Computed values

[r2SCAN+D4] SrZnO2 (R-3m): average electron effective mass = 0.54 mₑ
[DFT-LDA] Sc₂AsPO₆ (No. 160): Θ_D (elastic) = 408.2 K
[HSE06 hybrid DFT] Ag₂LaBaSb₂ (No. 164): N(E) within ~0.2 eV of E_F = 0.435 states/eV per atom
[HSE06 hybrid DFT] CuYTe₂ (No. 156): density = 5.931 g/cm^3, average distance from each atom to its closest neighbor = 2.723 angstrom, a-axis lattice constant = 4.357 angstrom, lattice parameter c = 6.941 angstrom, average Te-site bond length (first coordination sphere) = 2.625 angstrom
[TPSS] AlCuRuNb (No. 216): V/N = 14 Å³/atom
[GGA-PBEsol] MgAuPd (No. 107): wavenumber of the lowest-lying optical phonon at the Brillouin zone centre (negative if imaginary) = 115.9 cm-1
[r2SCAN+rVV10] HfCd₂O₄ (No. 12): V/N = 13 Å³/atom
[PBEsol+DMFT] TaCrSrBaO₆ (No. 216), at 8 GPa (remark: not the ground state): highest long-lived on-site d-electron moment in the paramagnetic (PM) phase = 2.875 Bohr magnetons, maximum instantaneous local moment of a d shell = 3.030 Bohr magnetons
[r2SCAN meta-GGA] BaO (No. 194), at 4 GPa: a-axis lattice constant = 4.446 angstrom, lattice parameter c = 5.478 angstrom, density = 5.429 g/cm^3, average distance from each atom to its closest neighbor = 2.567 angstrom, shortest O–X distance (X in the first shell) = 2.567 angstrom, maximum distance from O to its first-shell neighbors = 2.739 angstrom [measured: BaO (rock salt, Fm-3m) at ambient pressure: density 6.001 g/cm³ (296 K, X-ray density)]
[HSE06 hybrid DFT] HfNi2P2 (I4/mmm): formation enthalpy = -0.9 eV/atom
[r2SCAN+D3(BJ)] Na₃ScY₂O₆ (No. 12) (remark: doubtful: it includes the strain energy of another functional's geometry): formation enthalpy = -3.1 eV/atom
[GGA-PBEsol] Mg₂SrAs₂ (No. 164), +3% uniaxial strain along [0001]: theoretical direct gap E_g,dir = 1.354 eV
[GGA-PBEsol] Ga₄Ni₄YLaMg₂ (No. 12): polycrystalline longitudinal elastic wave velocity v_l = 4.662 km s⁻¹, isotropic aggregate V_S = 2.316 km s⁻¹, Θ_D (elastic) = 301.3 K
[r2SCAN meta-GGA] CuAu-ordered InCuSe₂, -1.5% biaxial strain in the (001) plane: V/N = 24 Å³/atom [measured: unstrained InCuSe2 (I-42d): volume 24.24 Å³/atom (diffraction)]
[PET-MAD-S 1.6 (machine-learned potential)] In₂PdSc (No. 123): V/N = 20 Å³/atom
[r2SCAN+D3(BJ)] SiO₂ (No. 12): one-third of the trace of the high-frequency dielectric tensor = 3.153, mean long-wavelength refractive index = 1.776 [measured: SiO2 (amorphous): electronic permittivity 2.25; SiO2 (quartz, P3121): refractive index 1.55 (average index)]
[HSE06 hybrid DFT] GaZnY (No. 186): theoretical bandgap energy = 0.0 eV
[rVV10] AuAgN₄Te₂ (No. 2): bulk modulus B = 10 GPa
[r2SCAN meta-GGA] BaSrCa2O2S2 (P3m1): V/N = 25 Å³/atom
[PET-OMat-S (machine-learned potential)] Al₃PdZr₂ (No. 166), -1.5% uniaxial strain along [1-100]: wavenumber of the lowest-lying optical phonon at the Brillouin zone centre (negative if imaginary) = 115.3 cm-1
[TM] Zn₃Ca₂S₅ (No. 160) (remark: doubtful: it includes the strain energy of another functional's geometry): formation enthalpy = -1.1 eV/atom
[HSE06+D3(BJ)] Hf₃S₄Te₂ (No. 156): theoretical bandgap energy = 0.0 eV
[r2SCAN meta-GGA] NiCo₃AgNb (No. 160), +1.5% biaxial strain in the (0001) plane: out-of-plane strain ε_⊥ for the (0001) orientation = -1.004 %
[GGA-PBEsol] PdCsBr₃ (No. 12), +1.5% biaxial strain in the (100) plane: wavenumber of the lowest-lying optical phonon at the Brillouin zone centre (negative if imaginary) = 19.68 cm-1
[r2SCAN meta-GGA] VB3 (C2/m): formation enthalpy = -0.5 eV/atom
[TM] FeAg₂SiS₄ (No. 42): average electron effective mass = 1.58 mₑ
[r2SCAN meta-GGA] MgBe3Se4 (P63mc): V/N = 19 Å³/atom
[GGA-PBEsol] TiIrCoGe (I-4m2) (remark: without LO-TO splitting): highest Γ-point phonon frequency = 294 cm-1
[PET-OMAD-S (machine-learned potential)] W₃ZrB₄ (No. 25): V/N = 11 Å³/atom
[HSE06 hybrid DFT] ScSeH (No. 187): theoretical bandgap energy = 1.5 eV
[HISS] Ba₂SbZnN (No. 123): N(E) within ~0.2 eV of E_F = 0.365 states/eV per atom
[r2SCAN meta-GGA] WCs₂O₂S₂ (No. 15): a-axis lattice constant = 12.02 angstrom, b-axis length = 7.741 angstrom, density = 4.417 g/cm^3, average distance from each atom to its closest neighbor = 2.268 angstrom, lattice angle β of the conventional cell = 120.4 degrees, shortest W–X distance (X in the first shell) = 1.759 angstrom